DFT results

Calculations on Sc2BiSbTe6 in Pm with HSE06 yield a calculated minimum vertical band gap of 1.187 eV.
With rVV10, we obtain for an ultrathin sheet of NbReS4 in P-1, #2 (1-layer-thick film) (remark: doubtful: the gap is so narrow that the bands may be crossed or inverted) a calculated minimum vertical band gap of 0.214 eV. As measured, NbReS4 (alloy, P-6m2) has an optical gap of 1.03 eV (1 layer, FTIR absorption onset).
Calculations on the Ga4AlSb5(100) surface in I-4, #82 (9.7 Å thin film) with HISS yield a calculated minimum vertical band gap of 1.327 eV. Measurements on Al0.2Ga0.8Sb (alloy, F-43m) find a band gap of 0.94 eV (300 K, cast ingot, p-type 8.6e17 to 2.8e18 cm-3, optical).
Calculations on the KNaTeBr6(11-20) surface in P312, #149 (14.7 Å thin film) with HSE06 yield a calculated minimum vertical band gap of 2.115 eV.
With LDA, we obtain for the (100) surface of K3Na2I5 in Immm (9.5 Å film) a calculated minimum vertical band gap of 3.026 eV.
With HISS, we obtain for the Rb2K2OBr2(001) surface in I4/mmm, #139 (8.6 Å thin film) a calculated minimum vertical band gap of 2.852 eV.
Calculations on the Pb2SeTe(110) surface in P2/m, #10 (3.8 Å thin film) with HSE12 yield a calculated minimum vertical band gap of 1.194 eV. Measurements on bulk PbSe0.5Te0.5 (alloy, Fm-3m) find a band gap of 0.3 eV (300 K, optical gap).
With HISS, we obtain for a (100) thin film of Mg2TaN3 (~10 Å thick ({11-20} of the parent hexagonal lattice)) a calculated minimum vertical band gap of 4.582 eV.
Calculations on the Rb2ZrCl2I4(001) surface in C2/m, #12 (6.4 Å thin film) with sX-LDA yield a calculated minimum vertical band gap of 2.601 eV.
With EV93, we obtain for CdHgTe2 in I-42d a calculated minimum vertical band gap of 0.410 eV.
With HISS, we obtain for the Rb2Ni3S4(110) surface in Fmmm, #69 (5.0 Å thin film) a calculated minimum vertical band gap of 1.177 eV.
Calculations on the InAlSe2(100) surface in P-1, #2 (4.9 Å thin film) with r2SCAN yield a calculated minimum vertical band gap of 1.790 eV.
Calculations on the GaAl2P3(10-10) surface in P31m, #157 (17.3 Å thin film) with HSEsol yield a calculated minimum vertical band gap of 2.393 eV.
With HISS, we obtain for the MgHg3SeTe3(11-20) surface in R3m, #160 (6.8 Å thin film) a calculated minimum vertical band gap of 1.938 eV.
With PBEsol, we obtain for the CsF2(001) surface in I4/mmm, #139 (14.2 Å thin film) a calculated minimum vertical band gap of 0.735 eV.
With HSE06, we obtain for the (11-20) surface of LaYBi2 in R-3m (9.1 Å film) (remark: doubtful: the gap is so narrow that the bands may be crossed or inverted) a calculated minimum vertical band gap of 0.478 eV.
Calculations on the Ra2PdO3(001) surface in Immm, #71 (13.5 Å thin film) with r2SCAN yield a calculated minimum vertical band gap of 0.728 eV.
Calculations on a (11-20) thin film of InAl2NAs2 (≈8-Å-thick layer, indices in the ordered crystal's lattice basis) with TASK yield a calculated minimum vertical band gap of 1.843 eV.
Calculations on the LuH2O2Cl(010) surface in P2_1/m, #11 (3.5 Å thin film) with HSE12 yield a calculated minimum vertical band gap of 6.386 eV.
With GW (G0W0 from PBEsol), we obtain for an ultrathin sheet of AsSeCl in P2_1/m, #11 (1-layer-thick film) a calculated minimum vertical band gap of 2.527 eV.
With PBE0@PBE, we obtain for the K2HOBr(100) surface in P2_1/m, #11 (12.6 Å thin film) a calculated minimum vertical band gap of 5.670 eV.
Calculations on the GaAl2PAs2(100) surface in Immm, #71 (3.6 Å thin film) with LDA yield a calculated minimum vertical band gap of 0.473 eV.
With HISS, we obtain for germanium disulphide in Fdd2, #43 a calculated minimum vertical band gap of 4.164 eV.
Calculations on the copper aluminum selenide(101) surface in P4_2/m, #84 (12.5 Å thin film) with HSE12 yield a calculated minimum vertical band gap of 3.578 eV. In the lab, bulk CuAlSe2 (chalcopyrite, I-42d) shows a band gap of 2.67 eV (298 K).